Formula; Space group; Method; Remark; Result; experimental value
ordered Ga₀.₅Al₀.₅As; P3m1, trigonal; PBEsol on HSE06 bands + SOC; -; "basal-plane hole mobility at 300 K 527.4 cm² V⁻¹ s⁻¹; c-axis hole mobility at 300 K 186.1 cm² V⁻¹ s⁻¹; average hole drift mobility in the plane of strain at 300 K 527.4 cm² V⁻¹ s⁻¹; mobility of holes along the normal to the strained plane at T = 300 K 186.1 cm² V⁻¹ s⁻¹"; -
indium sulfide (InS); R3m, rhombohedral; PBEsol on HSE06 bands + SOC; -; "basal-plane hole mobility at 300 K 24.40 cm² V⁻¹ s⁻¹; c-axis hole mobility at 300 K 183.6 cm² V⁻¹ s⁻¹; average hole drift mobility in the plane of strain at 300 K 24.40 cm² V⁻¹ s⁻¹; mobility of holes along the normal to the strained plane at T = 300 K 183.6 cm² V⁻¹ s⁻¹"; -
ordered AlP₀.₅As₀.₅; P4̄m2, tetragonal; PBEsol on HSE06 bands + SOC; -; "basal-plane hole mobility at 300 K 177.9 cm² V⁻¹ s⁻¹; c-axis hole mobility at 300 K 130.5 cm² V⁻¹ s⁻¹; average hole drift mobility in the plane of strain at 300 K 154.2 cm² V⁻¹ s⁻¹; mobility of holes along the normal to the strained plane at T = 300 K 177.9 cm² V⁻¹ s⁻¹"; -
Sc₂O₂Se; P3̄m1, trigonal; PBEsol on HSE06 bands + SOC; -; "basal-plane hole mobility at 300 K 90.91 cm² V⁻¹ s⁻¹; c-axis hole mobility at 300 K 11.49 cm² V⁻¹ s⁻¹; hole mobility along the stress direction at 300 K 11.49 cm² V⁻¹ s⁻¹; average hole mobility perpendicular to the stress at 300 K 90.91 cm² V⁻¹ s⁻¹"; -
2H-SiC; P6₃mc, hexagonal; PBEsol on HSE06 bands + SOC; -; "basal-plane hole mobility at 300 K 149.1 cm² V⁻¹ s⁻¹; c-axis hole mobility at 300 K 125.9 cm² V⁻¹ s⁻¹; hole mobility along the stress direction at 300 K 149.1 cm² V⁻¹ s⁻¹; average hole mobility perpendicular to the stress at 300 K 137.5 cm² V⁻¹ s⁻¹"; "SiC (4H, P63mc): hole mobility = 120 cm²/(V s) (in the basal plane, 298 K), hole mobility = 115 cm²/(V s) (along c, 298 K, light doping, 1e14 cm-3); SiC (phase not stated): hole mobility = 115 cm²/(V s)"
zinc tin phosphide (ZnSnP₂); P4̄m2, tetragonal; PBEsol on HSE06 bands + SOC; doubtful; "basal-plane hole mobility at 300 K 241.6 cm² V⁻¹ s⁻¹; c-axis hole mobility at 300 K 231.8 cm² V⁻¹ s⁻¹; average hole drift mobility in the plane of strain at 300 K 241.6 cm² V⁻¹ s⁻¹; mobility of holes along the normal to the strained plane at T = 300 K 231.8 cm² V⁻¹ s⁻¹"; "ZnSnP2 (I-42d): hole mobility = 55 cm²/(V s) (295 K); ZnSnP2 (chalcopyrite, I-42d): hole mobility = 55 cm²/(V s)"
scandium gallium aluminum nitride (ScGa₂AlN₄); P3m1, trigonal; PBEsol on HSE06 bands + SOC; -; "basal-plane hole mobility at 300 K 42.38 cm² V⁻¹ s⁻¹; c-axis hole mobility at 300 K 0.074 cm² V⁻¹ s⁻¹; average hole drift mobility in the plane of strain at 300 K 42.38 cm² V⁻¹ s⁻¹; mobility of holes along the normal to the strained plane at T = 300 K 0.074 cm² V⁻¹ s⁻¹"; -
GaBP2; R3m; PBEsol on HSE06 bands + SOC; -; "basal-plane hole mobility at 300 K 769.3 cm² V⁻¹ s⁻¹; average hole drift mobility in the plane of strain at 300 K 518.9 cm² V⁻¹ s⁻¹; mobility of holes along the normal to the strained plane at T = 300 K 769.3 cm² V⁻¹ s⁻¹"; -